Simulation summary

Crystal	Space group	Case	Theory	Remark	Result	experiment
rhombohedral Sc4IrNi2Zn	No. 166	-	r2SCAN	-	density of states within about 0.4 eV of the Fermi level 0.596 states/eV per atom	-
cubic Ga4As3Bi	No. 215	Sb_Bi center, on 1 of 4 sublattice sites	r²SCAN+SOC	-	substitution energy -0.71 eV	-
Sc5PtAu4	P4/mmm	(110) surface, 7.1 Å film	r²SCAN+SOC	-	work function 3.59 eV	-
Cs2InCl5	I4mm	neutral Cl vacancy (1-fold site), 32-atom cell, from the pure elements	PET-OMat-S (machine-learned potential)	-	formation energy 2.79 eV	-
monoclinic Y2VO5	No. 15	Ta_Y center (6-fold site), on 1 of 8 sublattice sites	r2SCAN	-	lattice constant a 15.12 Å; lattice constant b 6.722 Å; lattice constant c 10.14 Å; mean distance from the doped site to its 6 nearest neighbours 2.008 Å; change in volume per atom -2.498 %	-
trigonal Eu2H3Cl	No. 164	-	HSE06	-	calculated widest gap near the Fermi level 1.447 eV; calculated gap between filled and empty levels 1.447 eV; largest spin moment on one atom 6.813 μB	-
monoclinic MoBr4	No. 12	-	rVV10	-	largest spin moment on one atom 0.753 μB	-
tetragonal LaTaGe (100) surface	No. 129	10.1 Å slab	HSEsol	-	density of states within about 0.2 eV of the Fermi level 0.690 states/eV per atom	-
tetragonal Au3Cu2Ge (110) surface	No. 123	8.8 Å slab	HSE06	-	calculated band gap 0.00 eV	-
orthorhombic KCO2H (100) surface	No. 63	8.8 Å slab	HSE06	-	calculated smallest direct gap 6.299 eV	-
rhombohedral SrNiSi2	No. 166	Sb_Si center, on 1 of 16 sublattice sites	PET-OMat-S (machine-learned potential)	-	substitution energy 0.48 eV	-
tetragonal SrRuSn3	No. 107	Pb_Sn center (6-fold site), on 1 of 15 sublattice sites	r2SCAN	doubtful: the cells may differ in a second way, such as a distortion that only some of them made, so their differences needn't come from the stated change	density of states within about 0.4 eV of the Fermi level 0.565 states/eV per atom	-
tetragonal NbRu2RhAl2	No. 99	Ni_Ru center (8-fold site), on 1 of 8 sublattice sites	PBEsol	-	substitution energy 0.00 eV	-
kusachiite (Bi2CuO4)	-	Zn_Bi center, on 1 of 8 sublattice sites	PBEsol	not the ground state; doubtful: the moment doesn't fit the electron count, so bands are partly filled on this k-mesh	density of states within about 0.4 eV of the Fermi level 0.234 states/eV per atom; spin polarisation near the Fermi level 2.93 %; net spin moment of the cell 1.269 μB; largest spin moment on one atom 0.508 μB	-
monoclinic Ga6P5Sb	No. 8	neutral V_P center (site 1 of 3), periodic cell with 36 atoms	r2SCAN	-	mean outward shift of the defect site's first shell of neighbours -0.005 Å; largest shift of a host atom 0.336 Å	-
monoclinic ordered Sn0.75Ge0.25SSe	No. 6	isolated sheet, 2-layer-thick film	PET-OMat-S+D3(BJ) (machine-learned potential)	-	cleavage energy 0.35 J/m²	-
CaMgCu	P21/c	Sn substituting for Mg, 1 in 8	SevenNet-0 (machine-learned potential)	-	substitution energy -1.01 eV	-
SrLa2Ni9	R-3m	neutral Ni vacancy (site 2 of 3), 36-atom cell	HSE06	-	spin polarisation near the Fermi level 3.30 %; largest spin moment on one atom 0.934 μB	-
monoclinic ordered Hf0.5Zr0.5Se2	No. 10	-	r2SCAN	doubtful: it includes the strain energy of another functional's geometry	energy of mixing from ZrSe2 and HfSe2 in the R-3m structure 0.768 meV/atom	-
orthorhombic CaNbO3 (001) surface	-	5.5 Å slab	PBEsol	-	density of states within about 0.2 eV of the Fermi level 0.412 states/eV per atom	-
Be2Sn2P3As	C2	-	HSE06	-	calculated widest gap near the Fermi level 1.524 eV; calculated gap between filled and empty levels 1.524 eV	-
orthorhombic Fe4Co3PtNi2	No. 38	-	PBEsol	-	lattice constant a 3.510 Å; lattice constant b 3.599 Å; lattice constant c 17.81 Å	-
monoclinic NiAgRuCu2Al5	No. 8	-	r2SCAN	-	volume 14.4 Å³ per atom	-
hexagonal Hf4ZnInC2	No. 187	neutral Hf_Zn center, 32-atom supercell, referenced to the pure elements	PBEsol	-	formation energy 0.24 eV	-
tetragonal MnPt4Co5	No. 83	-	r2SCAN	-	density of states within about 0.4 eV of the Fermi level 0.986 states/eV per atom; spin polarisation near the Fermi level -62.83 %; largest spin moment on one atom 3.573 μB	-
orthorhombic Rh4Sn5	No. 69	neutral Sn_Rh center (site 3 of 3), Rh-rich limit, 36-atom supercell	BEEF-vdW	doubtful: it includes the strain energy of another functional's geometry	formation energy 3.07 eV	-
monoclinic K2SnZrSe4	No. 10	neutral V_Se center (next to 3 K, 1 Sn and 2 Zr), periodic cell with 32 atoms	r2SCAN	doubtful: the moment doesn't fit the electron count, so bands are partly filled on this k-mesh	calculated widest gap near the Fermi level 0.224 eV; calculated gap between filled and empty levels 0.000 eV	-
orthorhombic Fe5B2	No. 65	-	PBEsol	-	longitudinal speed of sound in a polycrystal 7.367 km/s; transverse speed of sound in a polycrystal 4.204 km/s; elastic Debye temperature 662.8 K	-
cubic Sr3AlO	No. 221	-	vdW-DF-cx	-	density of states within about 0.4 eV of the Fermi level 0.696 states/eV per atom; shear modulus (Hill average) 25.82 GPa; Young's modulus (Hill average) 64.52 GPa; elastic constant C11 65.29 GPa; elastic constant C12 31.71 GPa; elastic constant C44 34.45 GPa	-
cubic W	No. 229	-	r2SCAN	-	volume 16.0 Å³ per atom	volume 15.85 Å³/atom (298 K, diffraction)
hexagonal Zr4GaC2P	No. 187	-	HSE06	-	density of states within about 0.4 eV of the Fermi level 0.297 states/eV per atom	-
hexagonal AgAlO2	No. 194	Ru_Al center, on 1 of 8 sublattice sites	HSE06	-	calculated widest gap near the Fermi level 1.865 eV; calculated gap between filled and empty levels 1.865 eV; net spin moment of the cell 1 μB; largest spin moment on one atom 0.870 μB	undoped AgAlO2 (Pna21): band gap 2.95 eV (powder)